DFT results

Q: What does HSE06 hybrid DFT give for Bi<sub>3</sub>SbTe<sub>3</sub> [P2<sub>1</sub>/m, no. 11]?
A: The calculated E<sub>gap</sub> is 0.78 eV.

Q: What does r2SCAN50 give for MoSbF<sub>6</sub> [R-3, no. 148] (on the lattice of MoBiF6)?
A: The calculated E<sub>gap</sub> is 7.27 eV.

Task: estimate the DFT (PBEsol) result for Mo3Cr5 [P4/mmm].
Answer: formation energy from the elements 0.08 eV per atom

Task: estimate the r2SCAN meta-GGA result for AgAlZrSe<sub>4</sub> [I-4, no. 82].
Answer: calculated min. direct gap 2.166 eV

Task: estimate the r2SCAN+D3(BJ) result for Hf3S5Te [P3m1] (remark: doubtful).
Answer: cell volume per atom 23.5 Å³ per atom

Task: estimate the r2SCAN+SOC result for Hf<sub>3</sub>Ta<sub>5</sub>N<sub>8</sub> [Amm2, no. 38].
Answer: density of states N(E) averaged over approximately E<sub>F</sub> ± 0.4 eV 0.317 states/eV per atom

Q: What does mBEEF give for Zr<sub>3</sub>S<sub>2</sub>Se<sub>4</sub> [P3m1, no. 156]?
A: The directional harmonic mean hole mass ⟨1/m<sub>h</sub>*⟩⁻¹ is 0.320 m0.

Q: What does HSE06 hybrid DFT give for barium molybdate(VI) (BaMoO<sub>4</sub>) [I4<sub>1</sub>/amd, no. 141]?
A: The formation energy from the elements is -2.61 eV per atom.
Experiment gives BaMoO4 (I41/a) a formation enthalpy of -1548 kJ/mol.

Q: What does HSE06 hybrid DFT give for Co<sub>5</sub>Ni<sub>3</sub>Pt<sub>2</sub> [Amm2, no. 38] (remark: doubtful: the cells may be in different spin or electronic states, so their differences needn't come from the stated change)?
A: The net magnetic moment μ is 1.33 μB/atom.

Task: estimate the DFT-LDA result for bromoform (CHBr<sub>3</sub>) [P6<sub>3</sub>, no. 173] (at 8 GPa) (remark: doubtful).
Answer: directional harmonic mean hole mass ⟨1/m<sub>h</sub>*⟩⁻¹ 1.345 m0

Q: What does r2SCAN meta-GGA give for Pt2Al3 [P-3m1]?
A: The formation energy from the elements is -1.07 eV per atom.
In the lab, it shows a formation enthalpy of -475 kJ/mol, or -0.9846 eV/atom (quoted from the de Boer and Pretorius compilations).

Q: What does r2SCAN+rVV10 give for TaRh [P2<sub>1</sub>/m, no. 11]?
A: The formation energy from the elements is -0.50 eV per atom.

Task: estimate the r2SCAN+SOC result for chromium ditelluride (CrTe<sub>2</sub>) [C2/m, no. 12] (spins parallel).
Answer: density of states N(E) averaged over approximately E<sub>F</sub> ± 0.4 eV 0.439 states/eV per atom, largest on-site spin moment 3.032 μ_B and largest single-atom μ<sub>orb</sub> (magnitude) 0.012 μ_B

Q: What does DFT (PBEsol) give for Cr<sub>3</sub>Al [Pm-3n, no. 223]?
A: The Poisson's ratio (Hill) is 0.258, the speed of sound (longitudinal, polycrystalline) is 7.864 km s⁻¹, the isotropic aggregate V<sub>S</sub> is 4.490 km s⁻¹ and the θ<sub>D</sub>^el is 654.0 K.

Task: estimate the r2SCAN0 result for NaHoO<sub>2</sub> [R-3m, no. 166].
Answer: cell volume per atom 13.6 Å³ per atom

Q: What does DFT-LDA give for Al<sub>2</sub>B<sub>2</sub>P<sub>3</sub>Sb [P3m1, no. 156]?
A: The calculated E<sub>gap</sub> is 0.00 eV.